First-principles data

anatase TiO2 (I4_1/amd) | PBEsol | volume: 11.3 Å³ per atom [measured: volume 11.36 Å³/atom (diffraction)]
monoclinic Mg2STe (0 1 0) surface (Cm), 4.3 Å film | HSE06 | electron affinity: 2.78 eV
MnP-type PdSi (Pnma), substitutional Ga on the Si site (Ga_Si), 25% Ga | PBE | density of states within about 0.4 eV of the Fermi level: 0.244 states/eV per atom
fluorite-type TiH2 (1 1 1) surface, 7.7 Å film | r2SCAN | work function: 4.09 eV
monoclinic In3GaSe3S (Cm), two-dimensional crystal, 1 layer | r2SCAN+D4 (remark: doubtful: it includes the strain energy of another functional's geometry) | energy of formation: -0.62 eV per atom
h-ScN (P6_3/mmc), substitutional Sb on the N site (Sb_N), 1 in 16 | LDA (remark: doubtful: it includes the strain energy of another functional's geometry) | substitution energy: 8.21 eV
rhombohedral Y2O3 (0001) surface (R-3c), 10.1 Å film | r2SCAN+rVV10 | surface energy: 1.77 J/m² [measured: Y2O3 (cubic, Ia-3): mean surface energy 1.66 J/m² (surface enthalpy)]
cubic TaFe (Pm-3m) | r2SCAN+rVV10 | net moment: 0.50 μB per atom
hexagonal Re2C (P6_3/mmc) | LDA | density of states within about 0.4 eV of the Fermi level: 0.267 states/eV per atom
orthorhombic GaAl5P6 (C222), substitutional S on the P site (S_P) (next to 4 Al), 1 in 12 | PBE | lattice constant a: 5.510 Å | lattice constant b: 16.36 Å | lattice constant c: 5.524 Å | mean distance from the doped site to its 4 nearest neighbours: 2.448 Å | change in volume per atom: -0.564 %
trigonal GaAlPAs (11-20) surface (P3m1), 5.9 Å film | LDA | ionization potential: 5.61 eV
orthorhombic Mo2WSn6 (C222) | mBJ (remark: doubtful) | mean electron mass: 0.53 electron masses
orthorhombic NiGe (0 0 1) surface (Pnma), 8.8 Å film | PBE | density of states within about 0.2 eV of the Fermi level: 0.513 states/eV per atom
trigonal GaAlAs2 (11-20) surface (P3m1), 4.0 Å film | LDA (remark: doubtful: it includes the strain energy of another functional's geometry) | surface energy: 0.71 J/m²
monoclinic Ti2SiGe3 (1 0 0) surface (C2), 6.4 Å film | PBEsol | mean distance to the nearest neighbour: 2.564 Å | distance between the film's outermost nuclei: 4.563 Å | shortest distance between two atoms: 2.509 Å
D019 ZrNi3 (P63/mmc), neutral Ni vacancy, 24-atom cell, Ni-rich | PBEsol | defect formation energy: 1.74 eV
rhombohedral Li7Ag2N3 (R-3m) | PBE | shear modulus (Hill average): 37.93 GPa | Young's modulus (Hill average): 94.85 GPa | elastic constant C11: 111.4 GPa | elastic constant C12: 29.83 GPa | elastic constant C13: 21.79 GPa | elastic constant C33: 220.9 GPa
rhombohedral LiDyS2 (11-20) surface (R-3m), 3.9 Å film | PBE | electron affinity: 4.85 eV
trigonal Ag5HgSbO6 (P-31c), neutral Sb-on-Ag antisite defect (Sb_Ag) (3-fold site), 26-atom cell, from the pure elements | PBE | defect formation energy: -0.31 eV
tetragonal WS3 (P4/ncc), two-dimensional crystal, 3 layers | PBE+D3(BJ) | cleavage energy: 0.43 J/m²
MoSeTe, two-dimensional crystal | r2SCAN | hole mass (harmonic mean over directions): 0.742 m_e
CoNiB2 (Amm2), (010) surface, 8.8 Å film | PBE | surface energy: 2.70 J/m²
monoclinic MoTe2 (P2_1/m), two-dimensional crystal, 2 layers | r2SCAN+D3(BJ) | cleavage energy: 0.43 J/m²
monoclinic Pd2PtCo3O6 (1 0 0) surface (C2/m), 9.8 Å film | r2SCAN | density of states within about 0.2 eV of the Fermi level: 0.386 states/eV per atom